DFT results

Ta3W2Mo3 (space group Imm2); rMS-RPBEl; electronic DOS in a window of about ±0.2 eV centered on the Fermi energy: 0.521 states/eV per atom
Mg2HfAsO6 (space group R3); r2SCAN (remark: doubtful: the average over energy may be far from the value at the Fermi level itself, and can even change the other way); electronic DOS in a window of about ±0.2 eV centered on the Fermi energy: 0.359 states/eV per atom
LaTa2Sn2 (space group I4/mmm); rMS-RPBEl; electronic DOS in a window of about ±0.2 eV centered on the Fermi energy: 0.377 states/eV per atom
VPt3 (space group Pm-3m), at 1.5 GPa; v2-sregTM; electronic DOS in a window of about ±0.2 eV centered on the Fermi energy: 0.948 states/eV per atom; spin polarisation in the vicinity of the Fermi level: 67.39 %; maximum local spin moment: 1.434 μB [observed: VPt3 (phase not stated) at ambient pressure: ordered moment = 1 μB (for V, 1.7 K, atomically ordered)]
cubic double perovskite barium iron molybdate, -0.8% biaxial strain parallel to (110); PBEsol; electronic DOS in a window of about ±0.2 eV centered on the Fermi energy: 0.185 states/eV per atom; spin polarisation in the vicinity of the Fermi level: -99.97 %; maximum local spin moment: 3.688 μB; energy relative to the unstrained structure: 1.727 meV per atom; average of the two in-plane principal stresses (tension taken as positive): -2.458 GPa [observed: Ba2FeMoO6 (Fm-3m): ordered moment = 4.1 μB (for Fe, give or take 0.1, at 10 K, by neutron diffraction, on a powder)]
Fe2ClI5 (space group Amm2); r2SCAN+rVV10; electronic DOS in a window of about ±0.2 eV centered on the Fermi energy: 0.813 states/eV per atom; spin polarisation in the vicinity of the Fermi level: 32.34 %; maximum local spin moment: 3.572 μB
TaNbCo5Ni intermetallic (space group P4/mmm); HSE06; electronic DOS in a window of about ±0.2 eV centered on the Fermi energy: 0.427 states/eV per atom
RuNiCu5Al intermetallic (space group Pmm2), pressure: 2 GPa; LDA; electronic DOS in a window of about ±0.2 eV centered on the Fermi energy: 0.757 states/eV per atom
Sc3RuIr2Al3 intermetallic (space group P-62m); BLYP (remark: doubtful); electronic DOS in a window of about ±0.2 eV centered on the Fermi energy: 0.795 states/eV per atom
ZnGa3 intermetallic (space group P4/mmm); AM05; electronic DOS in a window of about ±0.2 eV centered on the Fermi energy: 0.396 states/eV per atom; Fermi-surface average of vF: 11.88 10⁵ m/s
PdCu2Zn2 (space group R-3m), on the lattice of PdAu2Zn2; PBEsol+SOC; electronic DOS in a window of about ±0.2 eV centered on the Fermi energy: 0.277 states/eV per atom
NiAuPd3Ag intermetallic (space group P-6m2); PBEsol+SOC; electronic DOS in a window of about ±0.2 eV centered on the Fermi energy: 1.517 states/eV per atom; maximum local spin moment: 0.673 μB; largest absolute orbital contribution to an atom's magnetic moment: 0.134 μB
nickel phosphide (Ni3P2) (space group P-4m2), +1% axial strain in the [100] direction; LDA; electronic DOS in a window of about ±0.2 eV centered on the Fermi energy: 0.741 states/eV per atom
ScTa6Nb2 intermetallic (space group P-3m1), +2% [11-20] uniaxial strain, lateral dimensions fixed; PBEsol; electronic DOS in a window of about ±0.2 eV centered on the Fermi energy: 1.255 states/eV per atom; energy relative to the unstrained structure: 4.680 meV per atom; σ (uniaxial, tension positive): 4.447 GPa
Hf6CrSn2 (space group P-62m), +2.4% biaxial strain in the (10-10) plane; PBEsol; electronic DOS in a window of about ±0.2 eV centered on the Fermi energy: 0.815 states/eV per atom; energy relative to the unstrained structure: 8.156 meV per atom; average of the two in-plane principal stresses (tension taken as positive): 3.187 GPa
InNbS3 (space group P21/m), +0.5% biaxial strain in the (100) plane; HSE06+D3(BJ); electronic DOS in a window of about ±0.2 eV centered on the Fermi energy: 0.146 states/eV per atom
palladium tin phosphide (Pd5SnP) (space group P4/mmm); PBEsol; electronic DOS in a window of about ±0.2 eV centered on the Fermi energy: 0.447 states/eV per atom; G_VRH: 52.18 GPa; E_Hill: 143.0 GPa; elastic stiffness c11: 246.1 GPa; elastic stiffness c12: 179.9 GPa; elastic stiffness c13: 136.3 GPa
iron cobalt germanide (FeCo2Ge4) (space group C2/m); PBEsol; electronic DOS in a window of about ±0.2 eV centered on the Fermi energy: 0.535 states/eV per atom; spin polarisation in the vicinity of the Fermi level: -25.49 %; maximum local spin moment: 0.346 μB
Ti4SnC2Se (space group P-6m2), at 20 GPa; PBEsol; electronic DOS in a window of about ±0.2 eV centered on the Fermi energy: 0.362 states/eV per atom
MnSn2 (manganese distannide) (space group I4/mcm), +0.8% axial strain in the [001] direction; v2-sregTM; electronic DOS in a window of about ±0.2 eV centered on the Fermi energy: 0.486 states/eV per atom; spin polarisation in the vicinity of the Fermi level: -28.59 %; maximum local spin moment: 2.387 μB [observed: unstrained MnSn2 (CuAl2 (C16) type, I4/mcm): ordered moment = 2.36 μB (for Mn, 77 K, neutron diffraction)]
MgZrPt4Ga2 intermetallic (space group Amm2), +1% biaxial strain parallel to (001); r2SCAN; electronic DOS in a window of about ±0.2 eV centered on the Fermi energy: 0.337 states/eV per atom; energy relative to the unstrained structure: 2.063 meV per atom; average of the two in-plane principal stresses (tension taken as positive): 2.018 GPa
TiAuNiGa (space group F-43m); PBEsol; electronic DOS in a window of about ±0.2 eV centered on the Fermi energy: 0.614 states/eV per atom; Fermi-surface average of vF: 3.871 10⁵ m/s
manganese aluminum boride MAB phase (space group Cmmm); PBEsol+SOC; electronic DOS in a window of about ±0.2 eV centered on the Fermi energy: 0.547 states/eV per atom; maximum local spin moment: 0.347 μB; largest absolute orbital contribution to an atom's magnetic moment: 0.001 μB [observed: ordered moment = 0.71 μB (for Mn, at 1.6 K, by neutron diffraction)]
IrCo2Cu2Al intermetallic (space group Imm2); r2SCAN (remark: doubtful: the average over energy may be far from the value at the Fermi level itself, and can even change the other way); electronic DOS in a window of about ±0.2 eV centered on the Fermi energy: 0.701 states/eV per atom